Simulation summary

Compound	Space group	System	Theory	Remark	Result	experiment
(110) Zr3GeO surface	Cmcm	6.7 Å film	LDA	-	work function φ 3.68 eV	-
Ca3As2P	P-62m	neutral Ca vacancy (site 2 of 2), 36-atom cell, from the pure elements	PET-OMat-S (machine-learned potential)	-	formation energy E_f 3.80 eV	-
MgSnIn4S8	R3m	neutral vacant sulfur site (Va_S) (next to 4 In), 28-atom cell	HSE06	doubtful: the average over energy may be far from the value at the Fermi level itself, and can even change the other way	N(E) within ~0.4 eV of E_F 0.120 states/eV per atom	-
TiNb2Si6	C222	-	r2SCAN	-	N(E) within ~0.4 eV of E_F 0.274 states/eV per atom	-
YSc2Cu	-	(110) surface slab, about 8 Å thick (on the ordered crystal's own axes), with Hf for the outermost Sc	PBEsol	-	magnetic moment per atom 0.11 μ_B/atom	-
BaCuAuP4	Fdd2	-	LDA	doubtful: it includes the strain energy of another functional's geometry	E_f -0.32 eV per atom	-
Ga4Al3As7	P1	neutral arsenic antisite on the gallium site (As_Ga) (site 2 of 2), 42-atom cell, from the pure elements	HSE06	doubtful: it includes the strain energy of another functional's geometry	formation energy E_f 2.51 eV	-
ZrAu	P4/nmm	-	SevenNet-0 (machine-learned potential)	-	E_f -0.52 eV per atom	-
(10-10) Hf6Si2P surface	P-62m	6.2 Å film	r2SCAN	-	avg. NN distance r_NN 2.686 Å; vertical distance between the film's topmost and bottommost nuclei 4.666 Å; shortest interatomic contact 2.609 Å	-
NaBe4As3	P4/mmm	Li substituting for Na, 1 in 8	r2SCAN	-	substitution energy 0.44 eV	-
ScSbNi2O6	R3	-	PBEsol	-	max. atomic spin moment m_s 1.390 μB	ordered moment 1.87 μB (trigonal corundum-related Ni3TeO6 type, for Ni, 1.7 K, neutron powder diffraction)
(110) TaIr surface	I41/amd	9.6 Å film	r2SCAN	-	work function φ 3.81 eV	-